Formula, Symmetry, System, Method, Remark, Result, observed
Ga2PAs, Ima2, -, WC, doubtful: it includes the strain energy of another functional's geometry, energy per atom referenced to the P-4m2 atomic arrangement 0.753 meV per atom, -
lanthanum monoselenide (LaSe), Fm-3m, cell parameters taken from LaTe, PW91, without LO-TO splitting, ω_max(Γ) 118 cm^-1, -
FeNiB, Fmmm, -1.5% uniaxial strain along [001], DFT (PBEsol), -, V/N 9 Å³/atom, -
CoV2, Fm-3m, -, DFT (PBE), -, lowest zone-centre optic mode frequency (negative when imaginary) 214.1 cm^-1, -
pyrite-type ruthenium disulphide, Pa-3, -0.75% isotropic strain within the (001) plane, DFT (r2SCAN), -, V/N 15 Å³/atom, unstrained RuS2 (Pa-3): volume = 14.72 Å³/atom (diffraction)
ZrTi5N6, C2/m, -, SCAN, -, V/N 10 Å³/atom, -
C₄Nb₃Zr, R-3m, +2% isotropic strain within the (0001) plane, CHGNet 0.3.0 (machine-learned potential), -, V/N 12 Å³/atom, -
TiSi, Cmmm, -2.4% uniaxial strain along [001], DFT (PBE), doubtful, ΔE vs. the undeformed cell 4.590 meV per atom, -
AsMg₂PZn, P3m1, -, DFT (LDA), -, modulus of rigidity (Hill average) 37.25 GPa; Hill Young's modulus EH 94.86 GPa; elastic stiffness constant C11 128.5 GPa; elastic stiffness constant C12 54.03 GPa; elastic stiffness constant C13 36.97 GPa, -
Cd₂MgTe₄Zn, Pm, -, DFT (PBEsol), -, hole effective mass (harmonic mean over directions) 0.211 m_0; modulus of rigidity (Hill average) 15.18 GPa; Hill Young's modulus EH 40.62 GPa; νH 0.338; longitudinal sound speed in the polycrystalline material 3.426 km s⁻¹, -
N₄NbSi₂Zr, Cmmm, -, LDA (VWN), -, D(E) averaged from about 0.2 eV below to about 0.2 eV above EF 0.393 states/eV per atom, -
wurtzite ZnTe, P63mc, -, DFT (PBEsol), -, bulk modulus 50 GPa, "ZnTe (cubic ZnS type, F-43m): bulk modulus = 51 GPa (mean cation polyhedral modulus, equals crystal's by symmetry)"
Li₂PdPtZn₄, R-3m, -1% uniaxial strain parallel to [11-20], MACE-MPA-0 (machine-learned potential), -, V/N 14 Å³/atom, -
MoSe₂Te₂W, P3m1, -1.5% uniaxial strain parallel to [11-20], rev-vdW-DF2, doubtful, average electron effective mass 0.53 m_0, -
B1 cesium bromide, -, -, DFT (LDA), -, static k value 5, "CsBr (Pm-3m): static permittivity = 6.51 (298 K, at 1 MHz)"
Fe2IrPtNi4, Pmm2, -, PET-OMat-S (machine-learned potential), -, V/N 12 Å³/atom, -
anatase-type stannic oxide, -, -, optB88-vdW, doubtful, hole effective mass (harmonic mean over directions) 4.707 m_0, -
ordered AlP₀.₇₅As₀.₂₅, Amm2, -1.2% uniaxial strain parallel to [010], DFT (r2SCAN), -, V/N 21 Å³/atom, -
Al₂N₅Sc₂Y, R3m, -, MACE-MPA-0 (machine-learned potential), -, V/N 11 Å³/atom, -
HfTiSi2, Pmmm, -, DFT (PBEsol), -, E_f -0.6 eV per atom, -
Mo2S3Se, -, sheet, revPBE, doubtful, E_vac − E_CBM 3.6 eV, -
AuFeTe₂, Cm, +1.5% uniaxial strain parallel to [100], DFT (PBEsol), -, cell length a 7.388 Å; cell length b 4.270 Å; lattice parameter c 7.234 Å; theoretical density 7.817 g/cm^3; avg. NN distance rNN 2.539 Å; minimum first-shell coordination distance d_min of Fe 2.474 Å, -
In₈SSe₆W, P3m1, -, rev-vdW-DF2, -, D(E) averaged from about 0.4 eV below to about 0.4 eV above EF 0.265 states/eV per atom, -
WMo3N4, P2/m, -0.5% uniaxial strain along [010], PET-OMat-S (machine-learned potential), -, V/N 10 Å³/atom, -